We ran r2SCAN on YCo2B2N in I4/mmm and found that its volume is 10.2 Å3/atom.
When KAg₃O₂ in Fd3̄m, no. 227 is calculated with r2SCAN, the volume is 16.8 Å3/atom.
We ran r2SCAN on CaSmCoO4 in I4mm and found that its volume is 11.6 Å3/atom.
We ran r2SCAN on KTl₂ in Fd3̄m, no. 227 and found that its volume is 33.7 Å3/atom.
When Th₂CO₂ in P3̄m1, no. 164 is calculated with r2SCAN, the volume is 16.7 Å3/atom.
When BaPb₂P₂ in R3̄m, no. 166 is calculated with r2SCAN, the volume is 30.8 Å3/atom.
We ran r2SCAN on NaPdH₃ in Pm3̄m, no. 221 and found that its volume is 9.2 Å3/atom.
Experiment gives KTe (P63/mmc) a volume of 42.70 Å³/atom (diffraction). When beta-dipotassium ditelluride is calculated with r2SCAN+rVV10, the volume is 40.6 Å3/atom.